{"formula": "AgInSe2 (AISe)", "sg": "R-3m", "case": "-1.5% axial strain in the [1-100] direction", "xc": "DFT-LDA", "calculated VBM–CBM gap [eV]": 0.00, "experiment": "unstrained AgInSe2 (I-42d): band gap = 1.2 eV"}
{"formula": "Ti2NbNi", "sg": "Cmmm", "xc": "HSEsol", "calculated VBM–CBM gap [eV]": 0.00}
{"formula": "AuPd", "sg": "Pmmn", "case": "on the lattice of AuCu", "xc": "PBEsol+DMFT", "calculated VBM–CBM gap [eV]": 0.00}
{"formula": "NaIrF6", "sg": "R-3", "xc": "r2SCAN+rVV10", "calculated VBM–CBM gap [eV]": 0.00}
{"formula": "In2Te5", "sg": "C2/m", "case": "+2.25% uniaxial strain along [010], other dimensions held", "xc": "MS0", "calculated VBM–CBM gap [eV]": 0.80}
{"formula": "V6Mo3ZnRu2", "sg": "Immm", "xc": "DFT (PBEsol)", "calculated VBM–CBM gap [eV]": 0.00}
{"formula": "LaSF (lanthanum sulfofluoride)", "sg": "P-6m2", "case": "using the LaSeF cell parameters", "xc": "SCAN", "calculated VBM–CBM gap [eV]": 2.10, "experiment": "unstrained LaSF (P4/nmm): optical gap = 2.8 eV (at an unstated temperature)"}
{"formula": "Sr2CN2F2", "sg": "P-3m1", "xc": "r2SCAN meta-GGA", "calculated VBM–CBM gap [eV]": 4.13}
{"formula": "SbPTeSe2", "sg": "Cm", "xc": "HSE06+D3(BJ)", "calculated VBM–CBM gap [eV]": 0.36}
{"formula": "TiGeP2O", "sg": "Cc", "xc": "CAM-B3LYP+SOC", "calculated VBM–CBM gap [eV]": 4.09}
{"formula": "Cr2FeAl", "sg": "Pmmm", "case": "(001)-plane biaxial strain: +2.4%", "xc": "optB88-vdW+SOC", "remark": "doubtful", "calculated VBM–CBM gap [eV]": 0.00}
{"formula": "Mg2Cu3P", "sg": "R-3m", "case": "using the Mg2Cu3As cell parameters", "xc": "HSE06 hybrid DFT", "calculated VBM–CBM gap [eV]": 0.00}
{"formula": "GeSb2Se4", "sg": "R-3m", "case": "under an applied pressure of 1.5 GPa", "xc": "HISS+SOC", "calculated VBM–CBM gap [eV]": 0.24}
{"formula": "Mg2Cu2Al", "sg": "Immm", "case": "using the Mg2Pd2Al cell parameters", "xc": "r2SCAN+SOC", "calculated VBM–CBM gap [eV]": 0.00}
{"formula": "SiO2 (silicon(IV) oxide)", "sg": "P6322", "case": "+2.4% axial strain in the [0001] direction", "xc": "B1WC", "calculated VBM–CBM gap [eV]": 7.24, "experiment": "unstrained SiO2 (quartz, P3121): band gap = 9.0 eV (approximate)"}
{"formula": "As4O2Se3S", "sg": "P1", "xc": "r2SCAN+D4", "calculated VBM–CBM gap [eV]": 0.67}
{"formula": "K2Mg3GeP4", "sg": "C222", "xc": "EV93", "calculated VBM–CBM gap [eV]": 1.25}
{"formula": "KLiCu2Br4", "sg": "I222", "case": "-1% axial strain in the [010] direction", "xc": "HSE06 hybrid DFT", "calculated VBM–CBM gap [eV]": 3.43}
{"formula": "hexagonal YPdAl", "sg": "P-62m", "xc": "WC", "calculated VBM–CBM gap [eV]": 0.00}
{"formula": "2H-ScCuO2", "sg": "P63/mmc", "case": "-3% uniaxial strain along [1-100]", "xc": "HSE06 hybrid DFT", "calculated VBM–CBM gap [eV]": 3.56, "experiment": "unstrained ScCuO2 (phase not stated): optical gap = 3.3 eV"}
{"formula": "InGa3P2Sb2", "sg": "Pm", "case": "-1.5% axial strain in the [100] direction", "xc": "DFT (PBEsol)", "calculated VBM–CBM gap [eV]": 0.00}
{"formula": "fluorite calcium difluoride", "case": "+2% axial strain in the [110] direction", "xc": "DFT (PBEsol)", "calculated VBM–CBM gap [eV]": 7.17, "experiment": "unstrained CaF2 (Fm-3m): band gap = 12.0 eV (approximate value)"}
{"formula": "Bi2Sb2SSeTe4", "sg": "Cm", "xc": "DFT-LDA", "calculated VBM–CBM gap [eV]": 0.44}
{"formula": "YCo", "sg": "P21/m", "xc": "HSE06 hybrid DFT", "calculated VBM–CBM gap [eV]": 0.00}